First-principles data

r²SCAN run on Fe2Co3Ge [P-3m1], -3% uniaxial strain along [0001], other dimensions held finished: total magnetic moment per atom = 1.81 Bohr magnetons per atom
HSE run on VWPt2 [Cmmm] finished: bulk modulus B0 = 302 GPa
GGA-PBEsol run on La2PtGa [Amm2] finished: average volume per atom = 25.3 Å³/atom
DFT-LDA run on TaNb3AsP3 [Pmm2] (remark: doubtful: it includes the strain energy of another functional's geometry) finished: E_form = -0.99 eV per atom
HSE run on Hf5Pd3 [P4/mmm] (remark: without LO-TO splitting) finished: top zone-centre optical mode = 165 cm⁻¹
PBEsol+SOC run on Ag3AsSe4 [P-43m], -2.4% biaxial strain in the (111) plane finished: calculated Eg = 0.00 eV
r²SCAN run on MgNi2In [P63/mmc] finished: average volume per atom = 15.0 Å³/atom
r²SCAN run on Y2S3 [Fddd] finished: ε(0) = 14.1
r²SCAN run on LuAgSSe [R-3m], -1.5% biaxial strain in the (11-20) plane finished: strain energy = 2.039 meV atom⁻¹, average in-plane stress (tensile positive) = -0.980 GPa
rVV10 run on Pt3S2Se4 [P3m1], on the lattice of Sn3S2Se4 finished: mean NN distance = 2.555 Å, average distance from the Pt site to its 6 nearest neighbors = 2.561 Å
HSE run on Li3LaAs2 [P-3m1] finished: average volume per atom = 19.1 Å³/atom
GGA-PBEsol run on InB3N4 [Cm] finished: E_form = -0.63 eV per atom
rev-vdW-DF2 run on Hg4SnPb3S4 [P3m1] finished: electron band mass = 0.23 m_0
r²SCAN run on TiPSe [Immm] finished: DOS near EF (about ±0.2 eV) = 0.172 states/eV per atom
rVV10 run on Hf3STe5 [P3m1] finished: average volume per atom = 29.9 Å³/atom
HSE run on YScTe [P4/nmm] finished: average volume per atom = 24.9 Å³/atom
PET-OMat-S (machine-learned potential) run on CoAu2CuSn2 [Immm], +0.75% uniaxial strain along [100] (remark: not the ground state) finished: average volume per atom = 18.2 Å³/atom
GGA-PBEsol run on SrIn2P2 [R-3m] finished: Voigt–Reuss–Hill shear modulus = 35.28 GPa, VRH Young's modulus = 87.50 GPa, elastic modulus C11 = 111.0 GPa, elastic modulus C12 = 25.89 GPa, elastic modulus C13 = 32.00 GPa
PET-OMAD-S (machine-learned potential) run on TaMoRu3Ag3 [P-6m2] finished: Voigt–Reuss–Hill shear modulus = 85.11 GPa, VRH Young's modulus = 228.8 GPa, elastic modulus C11 = 357.4 GPa, elastic modulus C12 = 202.0 GPa, elastic modulus C13 = 169.8 GPa, elastic modulus C33 = 402.9 GPa
r²SCAN run on Sr2Zn2In2CdGa3 [C2] finished: mean nearest-neighbour (NN) distance of gallium for a coordination number of 4 = 2.724 Å, mean nearest-neighbour (NN) distance of cadmium for a coordination number of 4 = 2.799 Å
SevenNet-0 (machine-learned potential) run on B5N2As3 [R3m] (remark: doubtful: it relaxed to a cell whose proportions differ from the given one's by over 8%) finished: elastic modulus C11 = 127.5 GPa, elastic modulus C12 = 245.0 GPa, elastic modulus C13 = 125.9 GPa, elastic modulus C33 = 405.7 GPa, elastic modulus C44 = 85.15 GPa
GGA-PBEsol run on face-centered cubic Au finished: elastic modulus C44 = 35.08 GPa, Hill-averaged Poisson ratio = 0.435, aggregate compressional wave velocity VP = 3.278 km s⁻¹, transverse wave speed cT in a polycrystalline solid = 1.110 km s⁻¹, elastic Debye temperature θD = 146.2 K; vs expt.: C44 41.5 GPa (fcc, single crystal, 298 K, adiabatic), Poisson's ratio 0.42 (fcc), longitudinal speed of sound 3.24 km/s (polycrystal, 295 K), transverse speed of sound 1.2 km/s (approximate), Debye temperature 178 K (fcc, 298 K, calorimetric)
SCAN+rVV10 run on SO2 [P212121], at 8 GPa finished: average volume per atom = 12.2 Å³/atom; vs expt.: SO2 (Aea2) at ambient pressure: volume 18.45 Å³/atom (143 K, diffraction)
DFT-LDA run on Sn2GeSe3 [P3m1] finished: elastic modulus C44 = 31.95 GPa, Hill-averaged Poisson ratio = 0.273, aggregate compressional wave velocity VP = 3.705 km s⁻¹, transverse wave speed cT in a polycrystalline solid = 2.070 km s⁻¹, elastic Debye temperature θD = 237.0 K